rVV10 predicts that ordered Sn$_{0.5}$Ge$_{0.5}$S$_{0.5}$Se$_{0.5}$ in Pmc2$_{1}$ has a calculated band gap of 0.55 eV. GGA-PBE gives Bi$_{2}$SbTe$_{2}$S in P$\bar{3}$m1 a volume of 30.1 Å³ per atom. vdW-DF gives CoAuSi$_{4}$ in R$\bar{3}$m a calculated band gap of 0.00 eV. GGA-PBEsol predicts that RhPt$_{2}$ in P$\bar{3}$m1 has a density of states within about 0.2 eV of the Fermi level of 1.927 states/eV per atom and a mean Fermi velocity of 3.519 10⁵ m/s. rev-vdW-DF2 gives Ge2SbAlTe5 in P3m1 a volume of 28.4 Å³ per atom. HSE06@PBE predicts that InGa$_{2}$N$_{3}$ in I$\bar{4}$m2 (+2% biaxial strain in the (001) plane) has a calculated band gap of 1.75 eV. GGA-PBE gives a sheet of NbSe2 (-0.75% biaxial strain in its plane) a density of states within about 0.2 eV of the Fermi level of 0.895 states/eV per atom, an energy relative to the unstrained cell of 1.794 meV/atom and a mean in-plane stress, positive in tension of -0.934 N/m. CHGNet 0.3.0 (machine-learned potential) predicts that CuO in P42/mmc has a volume of 11.1 Å³ per atom. When CuO (C2/c) is measured, the volume is 10.13 Å³/atom (diffraction). PBE+SOC predicts that FeCo in Pm$\bar{3}$m (on the lattice of TiCo) (remark: doubtful) has a density of states within about 0.2 eV of the Fermi level of 0.579 states/eV per atom and a mean Fermi velocity of 3.773 10⁵ m/s. GGA-PBE gives GeSiN$_{2}$O in Cm (-2.4% biaxial strain in the (100) plane, other dimensions held) (remark: doubtful) a shortest distance from Ge to its first shell of neighbours of 1.783 Å. PBE+D3(BJ) predicts that ordered Mg$_{0.25}$Zn$_{0.75}$O in P$\bar{4}$m2 (+4.5% uniaxial strain along [110]) (remark: doubtful: it includes the strain energy of another functional's geometry) has an energy relative to the unstrained cell of 3.134 meV/atom. GGA-PBEsol gives ordered PbTi$_{0.5}$Hf$_{0.5}$O$_{3}$ in P4/mmm (at 4 GPa) (remark: doubtful) an electron effective mass of 0.73 electron masses. MACE-MPA-0 (machine-learned potential) predicts that Pd$_{3}$PtGe$_{2}$Si$_{2}$ in Pm has a formation energy of -0.52 eV per atom. vdW-DF-C09 predicts that Al$_{4}$Hf$_{3}$C$_{6}$ in R$\bar{3}$m (-2.25% biaxial strain in the (0001) plane) has a density of states within about 0.4 eV of the Fermi level of 0.136 states/eV per atom. GGA-PBE predicts that D023 HfAl3 in I4/mmm (+1.5% biaxial strain in the (100) plane) has a volume of 17.6 Å³ per atom. TPSS gives AlB2-type HfB2 in P6/mmm a density of states within about 0.2 eV of the Fermi level of 0.092 states/eV per atom. GGA-PBEsol gives Al$_{3}$AsS$_{3}$ in R3m a density of states within about 0.2 eV of the Fermi level of 0.425 states/eV per atom. DFT-LDA predicts that ZrPtSb$_{2}$Br$_{2}$ in Pm (remark: doubtful: it includes the strain energy of another functional's geometry) has a formation energy of -0.63 eV per atom. revTPSS predicts that B2 W$_{0.5}$Mo$_{0.5}$ in Pm$\bar{3}$m has a density of states within about 0.2 eV of the Fermi level of 0.529 states/eV per atom. PBEsol+D3 predicts that ZnSiO3 in Imm2 (+2% biaxial strain in the (010) plane, other dimensions held) has a hole mass (harmonic mean over directions) of 0.939 m_e. r²SCAN predicts that fct CoPt (spins ferromagnetic) (remark: doubtful: it includes the strain energy of another functional's geometry) has a formation energy of -0.15 eV per atom. PET-OMAD-S (machine-learned potential) gives Ga$_{5}$AlP$_{6}$ in C222 (-2.4% biaxial strain in the (001) plane) an energy relative to the unstrained cell of 9.236 meV/atom and a mean in-plane stress, positive in tension of -3.120 GPa. SevenNet-l3i5 (machine-learned potential) gives α-CuInSe$_{2}$ (at 0.5 GPa) (remark: without LO-TO splitting) a highest zone-center phonon of 206 cm⁻¹. In the lab, CuInSe2 (I-42d) at ambient pressure shows a highest zone-centre phonon of 212 cm⁻¹ (unpolarised far-infrared reflectivity). DFT-LDA predicts that NbWO$_{4}$ in Cmmm has a longest distance from W to its first shell of neighbours of 2.026 Å. PBE+D3(BJ) predicts that SnZnO$_{2}$ in P4mm has a formation energy of -1.13 eV per atom. MACE-MPA-0 (machine-learned potential) predicts that Au$_{2}$CoSn in Fm$\bar{3}$m (remark: without LO-TO splitting) has a highest zone-center phonon of 122 cm⁻¹. AM05 predicts that Fe$_{2}$CoNiB$_{4}$ in Pm has a magnetic moment of 0.14 μB per atom. GGA-PBEsol predicts that FePdNiPt in P4/mmm has a formation energy of -0.09 eV per atom. GW (G₀W₀@PBE) predicts that rock-salt PbTe in Fm$\bar{3}$m (+2.4% uniaxial strain along [001], other dimensions held) has a calculated band gap of 1.07 eV. Measurements on unstrained PbTe (rock salt, Fm-3m) find a band gap of 0.19 eV (4 K, earlier experiment). GW (G₀W₀@PBE) gives ordered Mg$_{0.5}$Zn$_{0.5}$O in Pmn2$_{1}$ (at 10 GPa) a calculated band gap of 3.84 eV. In experiments on Mg0.5Zn0.5O (alloy, P63mc), the band gap is 4.5 eV (film). GGA-PBE gives MgY$_{2}$GeS$_{6}$ in P$\bar{6}$m2 a volume of 23.7 Å³ per atom. HSE gives TiSiO$_{4}$ in F$\bar{4}$3m (+1.2% shear strain between [110] and [001]) a calculated smallest direct gap of 5.914 eV.